DFT results

rhombohedral ZnIn2S4 (R3m); HSE06+D3; volume 22.9 Å³ per atom [expt.: volume 22.65 Å³/atom (diffraction)]